DFT results

Task: estimate the r²SCAN result for tetragonal Ga₄Ir₃RuY₂ (P4̄m2, No. 115).
Answer: plasma frequency 3.60 eV, rms Fermi velocity 4.51 ×10⁵ m/s, resistivity times mean free path 18.1 ×10⁻¹⁶ Ω m², lowest plasma frequency 2.80 eV, highest plasma frequency 3.94 eV and resistivity times mean free path along best axis 15.3 ×10⁻¹⁶ Ω m²

Q: What does r²SCAN give for orthorhombic Pt₂U (Cmcm, No. 63)?
A: The volume is 19.7 Å³ per atom.
Experiment gives it a volume of 18.61 Å³/atom (diffraction).